r2SCAN predicts that Sn2Al3NiCa3 in P-62m has a volume of 22.2 Å³ per atom.

r2SCAN predicts that Cu4Mg in I4/m has a volume of 12.6 Å³ per atom.

r2SCAN+rVV10 predicts that vacancy-ordered double perovskite K2TiCl6 in Fm-3m has a volume of 25.2 Å³ per atom. As measured, K2TiCl6 (Fm-3m) has a volume of 26.08 Å³/atom (diffraction).

r2SCAN+rVV10 gives C3H4BrN3O3Pb in Pna21 a volume of 12.2 Å³ per atom. Experiment gives it a volume of 12.76 Å³/atom (298 K, diffraction).

r2SCAN predicts that Cu4MnZr in F-43m has a volume of 13.8 Å³ per atom.

r2SCAN+rVV10 predicts that HgC4N2H4Br2 in Imma has a volume of 14.0 Å³ per atom.

r2SCAN predicts that Zn9Pd2Mg3 in Immm has a volume of 16.1 Å³ per atom.

r2SCAN predicts that W3Ta4 in Cm has a volume of 17.0 Å³ per atom.